When fluorite cadmium fluoride [No. 225] is calculated with PET-MAD, harmonic, on a structure that the potential relaxed and DFT didn't (remark: without LO-TO splitting), the top zone-centre optical mode is 310 1/cm. Measurements on it find a highest zone-centre phonon of 315 cm⁻¹ (300 K, Raman scattering).